DFT results

Within r2SCAN, hexagonal Ni$_{7}$Si (P-6m2) is found to have a mean density of states in a window of roughly ±0.2 eV centred on E$_{F}$ of 1.270 states/eV per atom, a spin polarisation in the vicinity of the Fermi level of -70.22 % and a max. atomic spin moment m$_{s}$ of 0.786 Bohr magnetons. orthorhombic CdMg$_{2}$O$_{4}$Pb (Pmm2) was studied in rev-vdW-DF2, where its E$_{onset}$ (α = 10 μm⁻¹) equals 2.395 eV, its spectral reflectance at 589 nm equals 20.53 %, its n(589 nm) equals 2.653, its extinction coefficient k at 589 nm equals 0.101, its n(193 nm) equals 1.747 and its extinction coefficient k at 193 nm equals 1.238. Fe9Co2Ni (P4/mmm) was studied in MEAM (force field), where its V/N equals 12 Å^3/atom. Within HSE06, cubic InRh$_{7}$ (Fm-3m) is found to have a formation enthalpy of -0.1 eV atom⁻¹. tetragonal Co$_{2}$MgSn (P4/mmm) was studied in LDA, where its formation enthalpy equals -0.1 eV atom⁻¹. MgV2S4 (Fd-3m) was studied in PBEsol, where its formation enthalpy equals -1.0 eV atom⁻¹. hexagonal CsGe$_{2}$PdRb (P-6m2) was studied in LDA (remark: doubtful: the gap is so narrow that the bands may be inverted), where its directionally averaged hole effective mass (harmonic mean) equals 0.559 mₑ. Within r2SCAN, trigonal C$_{2}$In$_{2}$Sc$_{3}$Zr (P-3m1) is found to have a crystallographic density D$_{x}$ of 5.366 g/cm^3, an average nearest-neighbor distance of 2.522 Å, an a-axis lattice constant of 3.355 Å, a lattice parameter c of 30.45 Å and a mean distance between the scandium site and the 3 closest atoms of 2.305 Å. Within AM05, orthorhombic Mg$_{2}$STe (Pmc2$_{1}$) (remark: doubtful: it includes the strain energy of another functional's geometry) is found to have a formation enthalpy of -1.0 eV atom⁻¹. In3AlP2Sb2 (P3m1) (+1% biaxial strain in the (10-10) plane, other dimensions held) was studied in PBEsol, where its spectral reflectance at 589 nm equals 41.47 %, its n(589 nm) equals 4.363, its extinction coefficient k at 589 nm equals 1.027, its n(193 nm) equals 0.865 and its extinction coefficient k at 193 nm equals 2.279. Within MACE-MPA-0 (machine-learned potential), tetragonal Al$_{10}$Co$_{2}$NbTaTi$_{2}$ (I4/mmm) (remark: doubtful: this method may have relaxed the cell to another structure than the given one) is found to have a K$_{0}$ of 130 GPa. Within mBEEF, rhombohedral La$_{2}$MgO$_{6}$Ti (R-3) is found to have a V/N of 12 Å^3/atom. Experiment gives La2MgO6Ti (P21/c) a volume of 12.10 Å³/atom (diffraction). Pb2SnZr3O9 (P4/mmm) (on the lattice of Pb2SnTi3O9) was studied in PBE0, where its computed bandgap equals 3.7 eV. trigonal Co$_{2}$Ir (P-3m1) was studied in PBEsol, where its a-axis lattice constant equals 2.598 Å, its lattice parameter c equals 6.130 Å, its crystallographic density D$_{x}$ equals 14.37 g/cm^3, its average nearest-neighbor distance equals 2.483 Å, its distance from iridium to the closest atom in its first coordination shell equals 2.587 Å and its longest Ir–X distance (X = first-shell neighbor) equals 2.598 Å. orthorhombic B$_{2}$Ni$_{3}$ (Imma) was studied in PBEsol, where its mean density of states in a window of roughly ±0.2 eV centred on E$_{F}$ equals 0.375 states/eV per atom. Within r2SCAN, monoclinic AuFO (C2/m) is found to have a V/N of 15 Å^3/atom. Within HSE06, monoclinic AgCdGaSeTe$_{2}$ (Cc) (biaxially strained by +3% in the (100) plane) is found to have a longest Cd–X distance (X = first-shell neighbor) of 2.945 Å and an ε$_{⊥}$ (normal to the (100) plane) of -2.197 %. MoRhNi2 (P4/mmm) was studied in r2SCAN, where its total magnetic moment per atom equals 0.3 Bohr magnetons per atom. orthorhombic CH$_{4}$N$_{2}$Se (P2$_{1}$2$_{1}$2) (under 2 GPa pressure) was studied in rVV10, where its directionally averaged hole effective mass (harmonic mean) equals 0.946 mₑ. Ta2GaCl6 (C2/m) was studied in OFR2, where its mean density of states in a window of roughly ±0.2 eV centred on E$_{F}$ equals 0.127 states/eV per atom. Within N12, Bi3As5Te6 (Pm) (+2% biaxial strain in the (001) plane) is found to have an energy relative to the unstrained structure of 4.114 meV/atom and a mean in-plane stress (negative in compression) of 1.150 GPa. Within r2SCAN, MnAg7 (I4/mmm) is found to have a mean density of states in a window of roughly ±0.4 eV centred on E$_{F}$ of 0.311 states/eV per atom and a max. atomic spin moment m$_{s}$ of 4.291 Bohr magnetons. Within HSE06, cubic La$_{2}$SbSe (Fd-3m) (biaxially strained by +1.2% in the (001) plane) is found to have a mean density of states in a window of roughly ±0.4 eV centred on E$_{F}$ of 0.343 states/eV per atom. rhombohedral Bi$_{2}$S$_{6}$Sr$_{3}$ (R-3m) was studied in LDA, where its computed E$_{g}$^dir equals 1.091 eV. Within r2SCAN, rhombohedral Al$_{12}$CuRu (R-3) is found to have a crystallographic density D$_{x}$ of 3.845 g/cm^3, an average nearest-neighbor distance of 2.716 Å, an a-axis lattice constant of 7.276 Å, a lattice parameter c of 13.80 Å and a mean distance between the ruthenium site and the 12 closest atoms of 2.725 Å. Within HSE06+D3(BJ), monoclinic O$_{4}$Ru (C2/c) (uniaxial strain ∥ [100]: -0.75%) is found to have an E$_{onset}$ (α = 10 μm⁻¹) of 3.667 eV, a spectral reflectance at 589 nm of 18.32 %, a n(589 nm) of 2.497, an extinction coefficient k at 589 nm of 0.000, a n(193 nm) of 2.781 and an extinction coefficient k at 193 nm of 1.357. tetragonal Co$_{2}$Fe$_{9}$Pt (P4/mmm) was studied in EAM (force field) (remark: without LO-TO splitting), where its highest-frequency Γ mode without LO–TO splitting equals 323 cm^-1. tetragonal As$_{2}$PbPd$_{7}$ (I4/mmm) was studied in PBEsol (remark: without LO-TO splitting), where its highest-frequency Γ mode without LO–TO splitting equals 227 cm^-1. Within MS-PBEl, Mo2Cr3C2 (C2/m) (remark: doubtful: it includes the strain energy of another functional's geometry) is found to have a formation enthalpy of 0.0 eV atom⁻¹. monoclinic Cu$_{2}$Mn$_{2}$O$_{6}$Te (C2/m) was studied in r2SCAN (remark: not the ground state), where its mean distance between the manganese site and the 6 closest atoms equals 2.067 Å. Within SevenNet-l3i5 (machine-learned potential), tetragonal FeMnPdPt (I-4m2) (remark: not the ground state) is found to have a polycrystalline shear modulus in the Voigt-Reuss-Hill approximation of 66.88 GPa, a modulus of elasticity (Hill average) of 180.6 GPa, an elastic stiffness coefficient c$_{11}$ of 249.1 GPa, an elastic stiffness coefficient c$_{12}$ of 166.6 GPa, an elastic stiffness coefficient c$_{13}$ of 175.9 GPa and an elastic stiffness coefficient c$_{33}$ of 284.4 GPa. tetragonal S$_{2}$TeY$_{2}$ (I4/mmm) was studied in LDA, where its computed bandgap equals 0.5 eV.